DFT results

CoMnNiPt (Pmmm, orthorhombic), biaxial ε_∥ = -2.25%, (100) plane | DFT (PBEsol) | mean magnitude of the group velocity on the Fermi surface 2.614 10⁵ m/s | largest local magnetic moment (spin contribution) 2.718 Bohr magnetons | mean biaxial stress (tension positive) -9.101 GPa
Mn2P3O10 (P21/m) | PBE+U | largest local magnetic moment (spin contribution) 4.380 Bohr magnetons
F4MnNi (Cmmm, orthorhombic), biaxial ε_∥ = +2%, (001) plane | DFT (PBEsol) | magnetic moment per atom 0.50 μ_B/atom
InSe, sheet | vdW-DF-cx | ionisation energy 6.12 eV
CoMn (P4/mmm, tetragonal) | MEAM (force field) | volume per atom 11.4 A^3/atom
MoO4W (P-6m2, hexagonal) | vdW-DF-C09 | E_form -2.19 eV atom⁻¹
cubic RuTe2, biaxial ε_∥ = +1%, (001) plane | B3LYP | calculated direct gap E_g,dir 1.434 eV
MgAlSe2I (P2/m), +3.6% shear strain between [001] and [010] | GW (G0W0@PBEsol) | calculated direct gap E_g,dir 2.447 eV
Ag6GeS8W (Pm, monoclinic) | DFT (PBE) | m_e* 0.92 m₀
hexagonal BaTiO3 (P63/mmc) | DFT (PBE) | a 5.775 Å | lattice constant c 14.07 Å | calculated density 5.718 g/cm³ | average nearest-neighbour interatomic distance 2.159 Å | d_min(Ba–first shell) 2.837 Å | longest Ba bond length in the first coordination shell 3.010 Å; vs experiment: a = 5.726, c = 13.97 Å (6-layer polytype, powder X-ray diffraction), density 5.806 g/cm³ (hexagonal)
ReW3 (Immm, orthorhombic), +4.5% [001] uniaxial strain, lateral dimensions fixed | DFT (PBEsol) | lowest optical phonon frequency at Γ (imaginary shown as negative) 88.19 cm-1
STe2Zn3 (C222, orthorhombic), biaxial ε_∥ = -1.2%, (001) plane | MACE-MPA-0 (machine-learned potential) | volume per atom 26.1 A^3/atom
LiNi2Sn (Fm-3m, cubic), (110) biaxial strain, ε_∥ = +2%, ε_⊥ = 0 | DFT (PBE) | average nearest-neighbour interatomic distance 2.615 Å | d_min(Ni–first shell) 2.611 Å | longest Ni bond length in the first coordination shell 2.663 Å
Nb2RuNiSi2 (R-3m) | MACE-MPA-0 (machine-learned potential) (remark: without LO-TO splitting) | maximum zone-center phonon frequency (no LO-TO splitting) 255 cm-1
CrFe3O6 (R3, rhombohedral), biaxial ε_∥ = +1%, (0001) plane | DFT (PBE) | volume per atom 10.1 A^3/atom
Mg3Pb5S7Se (R3m, rhombohedral) | DFT (PBEsol) | volume per atom 22.9 A^3/atom
HfO6SnSrZr (R3m, rhombohedral), (0001) biaxial strain, ε_∥ = -1.5%, ε_⊥ = 0 | DFT (PBE) (remark: doubtful) | m_e* 0.50 m₀
AgAl2Ti (Fm-3m, cubic) | PET-OMat-S (machine-learned potential) | Voigt–Reuss–Hill shear modulus 29.83 GPa | modulus of elasticity (Hill average) 81.25 GPa | elastic stiffness c11 119.5 GPa | elastic stiffness c12 87.30 GPa | elastic stiffness c44 45.00 GPa | Poisson's ratio (Voigt–Reuss–Hill average) 0.362
BaRuN2 (R3m) | DFT (PBE) | calculated bandgap 0.00 eV
CoNiPd (P3m1, trigonal), biaxial ε_∥ = +1.5%, (11-20) plane | DFT (PBEsol) | magnetic moment per atom 0.91 μ_B/atom
Bi2Sb2S3Te3 (C2/m) | PBE+D3(BJ) | E_form -0.26 eV atom⁻¹
CdGeO3 (R-3c) | DFT (PBEsol) | elastic stiffness c13 109.7 GPa | elastic stiffness c33 317.4 GPa | elastic stiffness c44 74.87 GPa | Poisson's ratio (Voigt–Reuss–Hill average) 0.297 | longitudinal sound speed in the polycrystalline material 6.583 km/s | isotropic aggregate V_S 3.539 km/s; vs experiment: CdGeO3 (garnet): longitudinal speed of sound 5.77 km/s (polycrystal, sample density 6.50 g/cm3); CdGeO3 (phase not stated): transverse speed of sound 2.44 km/s (polycrystal, complex structure, not garnet, bulk density 5.71 g/cm3)
ReSe4W (P-6m2, hexagonal) | DFT (PBE) | magnetic moment per atom 0.05 μ_B/atom
Fe3Ni4 (C2/m, monoclinic), biaxial ε_∥ = -1%, (100) plane | DFT (PBE) | magnetic moment per atom 1.48 μ_B/atom
TaRhCo2 (P4/mmm) | WC (remark: doubtful: it includes the strain energy of another functional's geometry) | E_form -0.37 eV atom⁻¹
AlInN2 (I-42d, tetragonal) | DFT-LDA (remark: doubtful: it includes the strain energy of another functional's geometry) | E_form -0.95 eV atom⁻¹
Sr2MgWO6 (Fm-3m), +3.6% biaxial strain in the (001) plane, other dimensions held | HSE06@PBE | calculated bandgap 4.50 eV; vs experiment: unstrained Sr2MgWO6 (I4/m): optical gap 3.6 eV (at room temperature, from the onset of optical absorption)
GeTe (F-43m, cubic) | PET-OMat-S (machine-learned potential) | volume per atom 38.9 A^3/atom; vs experiment: GeTe (Fm-3m): volume 27.27 Å³/atom (diffraction)
AsCdTe3 (C2/m, monoclinic) | RPBE+D3 (remark: doubtful: it includes the strain energy of another functional's geometry) | E_form -0.05 eV atom⁻¹
NiO4W (Cmmm, orthorhombic), AFM, alternating (010) planes | rev-vdW-DF2 | density of states within about 0.4 eV of the Fermi energy 0.314 states/eV per atom | largest local magnetic moment (spin contribution) 1.192 Bohr magnetons | total energy minus that of the run with ferromagnetic starting moments 0.08 meV per Ni atom; vs experiment: NiO4W (P2/c): ordered moment 2.25 μB (for Ni, by neutron diffraction, on a single crystal)
WMoN (I41md), -1% uniaxial strain along [110] | DFT (PBE) | density of states within about 0.2 eV of the Fermi energy 0.633 states/eV per atom | strain energy 1.498 meV atom⁻¹ | uniaxial stress (tension positive) -3.829 GPa
Au4Cu3PdSn4 (C2/m, monoclinic), [001] axis strained uniaxially by -2.4% | r2SCAN meta-GGA | a 5.844 Å | b-axis length 13.13 Å | lattice constant c 5.682 Å | calculated density 11.90 g/cm³ | average nearest-neighbour interatomic distance 2.701 Å | d_min(Cu–first shell) 2.651 Å